compound, symmetry, experimental value, functional, bulk elastic modulus [GPa]
Y4ThN5, R-3m, -, DFT-r2SCAN, 168
cesium metavanadate (CsVO3), Pbcm, "bulk modulus = 62.9 GPa (single crystal, isothermal, linear P-V fit, single-crystal XRD)", DFT-r2SCAN, 25
wurtzite beryllium oxide, -, "bulk modulus = 224.4 GPa (wurtzite, 298 K, adiabatic, Hill average from single-crystal constants, ultrasonic pulse)", DFT-r2SCAN, 225
BaTi9C6O6, C2/m, -, DFT-r2SCAN, 153
zinc selenide (ZnSe), Pm-3n, "ZnSe (F-43m): bulk modulus = 64.9 GPa (polycrystal, ultrasonic pulse-echo overlap)", r2SCAN+rVV10, 52
K2TaNiAs2, P-4m2, -, r2SCAN+rVV10, 18
BaNiAs2O7, P21/c, -, r2SCAN+U, 58
CsLiMg6(BF4)14, P-3, -, DFT-r2SCAN, 4